Calculated properties

formula	symmetry	system	functional	remark	result	lab value
monoclinic Ba2 Nb2 O7 (110)	C2/m, No. 12	slab thickness = 6.2 Å	HSE06	-	valence band maximum below the vacuum level 7.04 eV	-
monoclinic Co4 Cu1 Ni2 Pt3	Cm, No. 8	-	PBEsol	-	theoretical density 13.78 g cm⁻³; nearest-neighbor distance averaged over all atoms 2.472 Å; lattice parameter a 15.72 Å; cell parameter along the b axis 2.630 Å; c-axis lattice parameter 6.022 Å; interaxial angle β in the conventional cell 104.0 °	-
orthorhombic Re1 Se8 Ta3	Imm2, No. 44	neutral vacant Se site (site 3 of 4), cell size N<sub>atoms</sub> = 24	r2SCAN+rVV10	doubtful: the average over energy may be far from the value at the Fermi level itself, and can even change the other way	density of states N(E) averaged over approximately E<sub>F</sub> ± 0.4 eV 0.217 states/eV per atom	-
InGaP2	P3m1	(11-20) surface, 4.0 Å film	HSE06@PBE	-	calculated minimum direct band gap 2.705 eV	bulk InGaP2 (alloy, F-43m): band gap = 1.9 eV (295 K)
orthorhombic Ca1 Ga2 Ni1 (001)	Cmcm, No. 63	slab thickness = 17.2 Å	MACE-MPA-0 (machine-learned potential)	-	surface energy σ 1.10 J/m²	-
VCl2I	Cmcm	-	LDA	-	density of states N(E) averaged over approximately E<sub>F</sub> ± 0.4 eV 0.701 states/eV per atom; spin polarization around the Fermi energy 74.84 %; maximum atom-resolved spin moment 1.471 μ_B	-
orthorhombic La1 Pd1 Sn1 (001)	Pnma, No. 62	slab thickness = 4.0 Å	optB88-vdW	-	density of states N(E) averaged over approximately E<sub>F</sub> ± 0.2 eV 0.892 states/eV per atom	-
triclinic Ni2 Sb1 Sn2	P-1, No. 2	Bi substitutional on Sb, 1 out of 6	HSE06	-	substitution energy 0.45 eV	-